AuAgSn2 [P-3m1], on the lattice of AuInSn2 / DFT-PBE / density of electronic states g(E) within roughly 0.2 eV on either side of the Fermi level 0.448 states/eV per atom / average vF 8.725 10⁵ m/s
Ge1 Re1 S2 Se2 [P3m1, trigonal] / RPBE / density of electronic states g(E) within roughly 0.2 eV on either side of the Fermi level 0.547 states/eV per atom / DOS spin polarization near EF 62.49 % / largest on-site spin moment 0.658 Bohr magnetons
Ni [Fm-3m] / DFT (r2SCAN) / density of electronic states g(E) within roughly 0.2 eV on either side of the Fermi level 1.227 states/eV per atom / average vF 3.545 10⁵ m/s / DOS spin polarization near EF -76.93 % / largest on-site spin moment 0.799 Bohr magnetons [experimental value: ordered moment 0.6 μB (for Ni, reduced to saturation at 0 K)]
Cr1 N2 W1 [P-6m2, hexagonal], under biaxial strain of -1.5% in the (0001) plane, other dimensions fixed / DFT (LDA) / density of electronic states g(E) within roughly 0.2 eV on either side of the Fermi level 0.749 states/eV per atom / average vF 3.629 10⁵ m/s / largest on-site spin moment 0.000 Bohr magnetons
ordered Cs₀.₇₅Rb₀.₂₅ [Fm-3m, cubic] / DFT (r2SCAN) / density of electronic states g(E) within roughly 0.2 eV on either side of the Fermi level 0.991 states/eV per atom / average vF 4.707 10⁵ m/s
Ti2CN [R-3m] / revTPSS / density of electronic states g(E) within roughly 0.2 eV on either side of the Fermi level 0.331 states/eV per atom / average vF 6.025 10⁵ m/s
RhCuAl2 [P4/mmm] / DFT-PBE / density of electronic states g(E) within roughly 0.2 eV on either side of the Fermi level 0.306 states/eV per atom / average vF 7.179 10⁵ m/s / Voigt–Reuss–Hill shear modulus 65.25 GPa / Hill Young's modulus EH 171.2 GPa / C11 207.3 GPa / C12 120.9 GPa
Ag3 Ir1 N1 [Pm-3m, cubic] / DFT (r2SCAN) / density of electronic states g(E) within roughly 0.2 eV on either side of the Fermi level 0.619 states/eV per atom / DOS spin polarization near EF -52.74 %